Relaxed structures from a DFT study of Er on Pb's site in PbS (Fm-3m)

They can include metastable forms and reference structures, such as a clean host or a free molecule. Learned potentials proposed many of the starting structures, and made any amorphous part.

A periodic cell (ErPb26S27, charge +1), relaxed in r2SCAN+rVV10:
54
Lattice="8.9129 0 -8.9129 0 8.9129 -8.9129 8.9129 8.9129 0" pbc="T T T"
S 8.906 8.908 -15.066
S 11.888 11.874 -14.863
Pb 14.851 11.894 -14.86
S 14.866 14.859 -14.875
Pb 11.895 14.851 -14.846
Pb 8.914 2.983 -11.876
S 8.903 5.95 -11.881
S 5.944 8.911 -11.89
Pb 8.909 8.915 -11.895
S 11.873 8.913 -11.877
S 8.91 11.872 -11.871
Pb 11.887 11.89 -11.889
S 14.856 11.876 -11.892
Pb 14.856 14.849 -11.891
Pb 8.925 14.851 -11.869
S 11.873 14.861 -11.881
S 8.917 2.731 -8.917
Pb 5.952 2.978 -8.919
Pb 11.875 2.978 -8.917
Pb 2.971 5.938 -8.91
S 5.956 5.949 -8.929
S 11.865 5.948 -8.916
Pb 8.917 5.962 -8.912
S 2.768 8.909 -8.93
Pb 5.938 8.912 -8.92
S 8.917 8.913 -8.921
Pb 11.898 8.917 -8.911
S 15.061 8.916 -8.912
S 5.966 11.874 -8.925
Pb 8.916 11.89 -8.919
S 11.872 11.873 -8.912
Pb 5.955 14.853 -8.911
S 8.915 15.08 -8.921
Er 8.911 17.819 -8.916
S 5.956 2.966 -5.958
Pb 8.913 2.974 -5.956
S 2.973 5.944 -5.951
S 8.919 5.949 -5.969
S 5.959 8.914 -5.964
S 8.923 11.873 -5.963
Pb 8.92 14.851 -5.95
Pb 5.934 -0.001 -5.935
Pb 2.979 2.979 -5.936
Pb 5.947 5.936 -5.94
Pb 2.988 8.916 -5.931
Pb 8.921 8.917 -5.935
S 11.883 8.91 -5.948
Pb 2.982 0.001 -2.982
S 2.965 2.966 -2.967
Pb 5.938 2.977 -2.98
Pb 2.976 5.936 -2.973
S 5.94 5.948 -2.983
Pb 5.926 8.916 -2.99
S 8.925 8.915 -2.774

A periodic cell (ErPb63S64, charge +1), relaxed in r2SCAN+rVV10:
128
Lattice="-11.8838 0 11.8838 0 11.8838 11.8838 -11.8838 11.8838 0" pbc="T T T"
Er 0.001 0.001 0
Pb -2.963 2.966 0.002
Pb -5.941 5.941 0.002
Pb -8.919 8.918 0.005
S -11.885 11.884 2.756
Pb -2.964 0 2.966
Pb -5.94 2.974 2.977
S -2.969 2.968 2.972
Pb 0 2.966 2.966
Pb -8.91 5.944 2.978
S -5.941 5.942 2.972
Pb -2.973 5.94 2.978
Pb -11.882 8.916 2.967
S -8.914 8.913 2.973
Pb -5.943 8.913 2.979
Pb -8.917 11.883 2.969
Pb -5.941 0 5.943
Pb -8.909 2.977 5.946
S -5.942 2.968 5.945
Pb -2.974 2.975 5.942
Pb -11.883 5.943 5.943
S -8.915 5.942 5.945
Pb -5.942 5.944 5.946
S -2.967 5.943 5.945
S -11.883 8.92 5.938
Pb -8.908 8.911 5.944
S -5.941 8.916 5.946
Pb -2.975 8.912 5.947
S -14.848 11.884 5.938
S -8.92 11.884 5.936
Pb -5.942 11.884 5.943
S -11.884 14.848 5.937
Pb -11.883 17.825 5.944
Pb -11.883 11.883 5.982
Pb -8.922 0.001 8.924
Pb -11.884 2.965 8.923
S -8.914 2.969 8.917
Pb -5.943 2.978 8.912
S -11.884 5.934 8.926
Pb -8.908 5.941 8.912
S -5.941 5.943 8.919
Pb -2.976 5.945 8.912
S -14.853 8.913 8.917
Pb -11.883 8.898 8.901
S -8.913 8.913 8.918
Pb -5.94 8.911 8.912
S -2.968 8.914 8.918
S -17.832 11.884 8.921
Pb -14.872 11.883 8.897
S -11.882 11.884 8.895
Pb -8.896 11.884 8.898
S -5.933 11.884 8.922
Pb -2.965 11.884 8.92
S -14.854 14.855 8.916
Pb -11.884 14.87 8.899
S -8.914 14.854 8.917
S -11.884 17.832 8.926
Pb -11.884 20.803 8.924
S -11.884 2.754 11.887
Pb -8.921 2.965 11.887
S -14.845 5.934 11.887
S -8.922 5.934 11.888
Pb -11.884 5.972 11.888
S -17.832 8.919 11.887
Pb -14.869 8.896 11.887
S -11.883 8.888 11.886
Pb -8.897 8.897 11.888
S -5.935 8.919 11.887
S -21.013 11.883 11.885
Pb -17.789 11.884 11.889
S -14.875 11.884 11.887
Pb -11.883 11.882 11.886
S -8.893 11.884 11.885
Pb -5.979 11.884 11.886
S -2.754 11.883 11.888
S -17.833 14.849 11.886
S -5.934 14.848 11.886
Pb -14.87 14.871 11.887
S -11.883 14.878 11.886
Pb -8.897 14.871 11.887
Pb -17.824 17.826 11.886
S -14.844 17.833 11.886
Pb -11.884 17.795 11.888
S -8.922 17.833 11.887
Pb -14.847 20.801 11.886
S -11.884 21.015 11.887
S -11.883 5.934 14.848
S -11.883 17.832 14.848
S -14.853 8.913 14.858
Pb -11.882 8.895 14.872
S -8.912 8.912 14.859
S -17.834 11.883 14.851
Pb -14.873 11.884 14.875
S -11.885 11.884 14.877
Pb -8.893 11.883 14.875
S -5.935 11.883 14.851
S -20.799 14.854 14.856
Pb -17.826 14.855 14.862
S -14.854 14.854 14.857
Pb -11.884 14.872 14.872
S -8.913 14.854 14.857
Pb -20.793 17.823 14.862
S -17.825 17.825 14.856
Pb -14.857 17.826 14.861
Pb -17.824 20.793 14.861
S -14.852 20.799 14.856
S -11.883 8.918 17.835
S -14.849 11.883 17.836
Pb -11.885 11.884 17.792
S -8.919 11.884 17.835
S -11.884 14.849 17.835
Pb -20.792 14.856 17.828
S -17.826 14.852 17.829
Pb -14.859 14.856 17.828
S -20.799 17.825 17.829
Pb -17.825 17.824 17.83
S -14.851 17.825 17.829
Pb -20.792 20.791 17.829
S -17.825 20.8 17.829
Pb -14.857 20.792 17.828
Pb -17.825 14.857 20.795
S -14.853 14.854 20.801
Pb -20.791 17.826 20.796
S -17.825 17.825 20.803
Pb -14.859 17.824 20.796
S -20.798 20.799 20.802
Pb -17.825 20.791 20.797
S -11.882 11.883 21.015

A periodic cell (ErPb26S27, charge +1), relaxed in HSE06:
54
Lattice="8.9129 0 -8.9129 0 8.9129 -8.9129 8.9129 8.9129 0" pbc="T T T"
S 8.909 8.91 -15.054
S 11.887 11.873 -14.862
Pb 14.853 11.891 -14.857
S 14.866 14.86 -14.876
Pb 11.895 14.849 -14.849
Pb 8.915 2.98 -11.88
S 8.904 5.951 -11.88
S 5.947 8.911 -11.89
Pb 8.909 8.915 -11.899
S 11.872 8.914 -11.876
S 8.91 11.87 -11.87
Pb 11.888 11.891 -11.889
S 14.858 11.875 -11.889
Pb 14.856 14.848 -11.889
Pb 8.922 14.85 -11.875
S 11.87 14.861 -11.882
S 8.917 2.749 -8.918
Pb 5.952 2.978 -8.916
Pb 11.876 2.978 -8.916
S 5.955 5.952 -8.929
Pb 8.919 5.96 -8.911
S 11.867 5.952 -8.917
S 2.778 8.909 -8.926
Pb 5.931 8.914 -8.921
S 8.915 8.913 -8.919
Pb 11.901 8.917 -8.91
S 15.05 8.914 -8.914
S 5.963 11.872 -8.924
Pb 8.915 11.884 -8.916
S 11.873 11.87 -8.914
Pb 5.955 14.851 -8.911
Pb 11.885 14.85 -8.912
S 8.913 15.068 -8.923
S 5.958 2.965 -5.959
Pb 8.913 2.976 -5.955
S 2.969 5.947 -5.952
S 8.918 5.952 -5.97
S 5.957 8.913 -5.963
S 11.884 8.911 -5.952
S 8.923 11.871 -5.963
Pb 5.937 0.001 -5.937
Pb 2.979 2.981 -5.939
Pb 5.945 5.936 -5.939
Pb 2.987 8.915 -5.93
Pb 8.922 8.917 -5.932
Pb 8.918 14.851 -5.947
Pb 2.982 0.001 -2.982
S 2.962 2.965 -2.966
Pb 5.939 2.98 -2.979
Pb 2.979 5.937 -2.973
S 5.939 5.949 -2.981
Pb 5.928 8.915 -2.989
S 8.922 8.913 -2.784
Er 8.914 8.91 -0.005

A periodic cell (ErPb26S27, net moment 1 μB), relaxed in HSE06:
54
Lattice="8.9129 0 -8.9129 0 8.9129 -8.9129 8.9129 8.9129 0" pbc="T T T"
S 8.916 8.918 -15.056
S 11.889 11.871 -14.858
Pb 14.856 11.895 -14.858
S 14.864 14.864 -14.876
Pb 11.898 14.842 -14.847
Pb 8.914 2.981 -11.879
S 8.905 5.953 -11.882
S 5.943 8.913 -11.891
Pb 8.909 8.914 -11.9
S 11.868 8.913 -11.873
S 8.909 11.865 -11.87
Pb 11.888 11.895 -11.89
S 14.856 11.871 -11.889
Pb 8.919 14.847 -11.878
Pb 14.853 14.842 -11.892
S 11.87 14.865 -11.883
S 8.92 2.748 -8.914
Pb 5.955 2.981 -8.918
Pb 11.878 2.982 -8.917
S 5.952 5.953 -8.928
Pb 8.921 5.95 -8.913
S 11.865 5.959 -8.916
S 2.777 8.918 -8.919
Pb 5.93 8.914 -8.923
S 8.914 8.912 -8.917
Pb 11.903 8.915 -8.909
S 15.053 8.905 -8.919
S 5.963 11.866 -8.924
Pb 8.917 11.887 -8.917
S 11.875 11.871 -8.912
Pb 5.954 14.846 -8.913
Pb 11.883 14.847 -8.912
S 8.907 15.074 -8.927
S 5.957 2.961 -5.958
Pb 8.915 2.981 -5.955
S 2.97 5.953 -5.95
S 8.918 5.959 -5.971
S 5.962 8.913 -5.966
S 8.923 11.871 -5.96
Pb 5.937 0 -5.936
Pb 2.982 2.985 -5.937
Pb 5.947 5.932 -5.941
Pb 2.99 8.914 -5.93
Pb 8.922 8.916 -5.932
S 11.887 8.911 -5.948
Pb 8.92 14.847 -5.949
Pb 2.981 0.001 -2.981
S 2.962 2.961 -2.965
Pb 5.936 2.987 -2.982
Pb 2.979 5.933 -2.973
S 5.937 5.953 -2.982
Pb 5.928 8.914 -2.991
S 8.914 8.906 -2.782
Er 8.915 8.912 -0.006

A periodic cell (ErPb26S27, charge +1), relaxed in DD-RSH-CAM:
54
Lattice="8.9129 0 -8.9129 0 8.9129 -8.9129 8.9129 8.9129 0" pbc="T T T"
S 8.908 8.91 -15.05
S 11.887 11.873 -14.862
Pb 14.854 11.892 -14.858
S 14.866 14.861 -14.876
Pb 11.895 14.849 -14.849
Pb 8.915 2.98 -11.88
S 8.904 5.951 -11.88
S 5.946 8.911 -11.89
Pb 8.909 8.915 -11.901
S 11.872 8.914 -11.876
S 8.909 11.87 -11.87
Pb 11.887 11.891 -11.889
S 14.858 11.875 -11.889
Pb 8.921 14.85 -11.875
Pb 14.856 14.848 -11.889
S 11.869 14.862 -11.882
S 8.917 2.752 -8.918
Pb 5.952 2.979 -8.917
Pb 11.877 2.979 -8.916
S 5.955 5.951 -8.929
Pb 8.919 5.957 -8.912
S 11.867 5.951 -8.916
S 2.781 8.909 -8.927
Pb 5.929 8.914 -8.921
S 8.915 8.914 -8.919
Pb 11.903 8.917 -8.91
S 15.046 8.914 -8.914
S 5.962 11.872 -8.924
Pb 8.915 11.886 -8.916
S 11.873 11.871 -8.914
Pb 11.885 14.85 -8.912
Pb 5.955 14.851 -8.911
S 8.913 15.064 -8.923
S 5.959 2.965 -5.959
Pb 8.914 2.977 -5.955
S 2.969 5.948 -5.952
S 8.918 5.951 -5.97
S 5.957 8.913 -5.962
S 11.884 8.911 -5.951
S 8.923 11.872 -5.963
Pb 5.937 0.001 -5.937
Pb 2.979 2.981 -5.939
Pb 5.945 5.936 -5.94
Pb 2.988 8.915 -5.929
Pb 8.921 8.917 -5.93
Pb 8.918 14.851 -5.947
Pb 2.983 0.001 -2.982
S 2.962 2.965 -2.965
Pb 5.939 2.979 -2.979
Pb 2.979 5.937 -2.973
S 5.939 5.949 -2.981
Pb 5.928 8.915 -2.99
S 8.923 8.913 -2.788
Er 8.914 8.91 -0.005

A periodic cell (ErPb26S27, net moment 1 μB), relaxed in DD-RSH-CAM:
54
Lattice="8.9129 0 -8.9129 0 8.9129 -8.9129 8.9129 8.9129 0" pbc="T T T"
S 8.915 8.918 -15.053
S 11.889 11.871 -14.858
Pb 14.857 11.895 -14.858
S 14.865 14.865 -14.876
Pb 11.898 14.842 -14.848
Pb 8.914 2.981 -11.88
S 8.904 5.952 -11.881
S 5.942 8.913 -11.892
Pb 8.909 8.914 -11.903
S 11.868 8.913 -11.873
S 8.908 11.865 -11.87
Pb 11.888 11.895 -11.889
S 14.856 11.871 -11.889
Pb 8.919 14.846 -11.878
Pb 14.853 14.843 -11.892
S 11.869 14.866 -11.882
S 8.92 2.751 -8.914
Pb 5.954 2.981 -8.918
Pb 11.879 2.982 -8.917
Pb 8.921 5.947 -8.913
S 5.952 5.952 -8.928
S 11.865 5.959 -8.915
S 2.78 8.919 -8.919
Pb 5.928 8.914 -8.922
S 8.914 8.913 -8.917
Pb 11.905 8.915 -8.909
S 15.049 8.905 -8.919
S 5.962 11.866 -8.924
Pb 8.917 11.889 -8.917
S 11.874 11.872 -8.912
Pb 5.954 14.845 -8.913
Pb 11.883 14.847 -8.912
S 8.907 15.07 -8.926
S 5.957 2.961 -5.958
Pb 8.915 2.982 -5.954
S 2.97 5.953 -5.95
S 8.919 5.959 -5.971
S 5.962 8.913 -5.966
S 8.923 11.872 -5.96
Pb 5.937 0 -5.936
Pb 2.982 2.984 -5.937
Pb 5.947 5.932 -5.941
Pb 2.991 8.914 -5.929
Pb 8.922 8.916 -5.93
S 11.888 8.911 -5.947
Pb 8.92 14.846 -5.949
Pb 2.981 0.001 -2.981
S 2.961 2.961 -2.964
Pb 5.936 2.986 -2.982
Pb 2.978 5.933 -2.973
S 5.937 5.953 -2.982
Pb 5.927 8.914 -2.992
S 8.914 8.905 -2.786
Er 8.915 8.912 -0.006
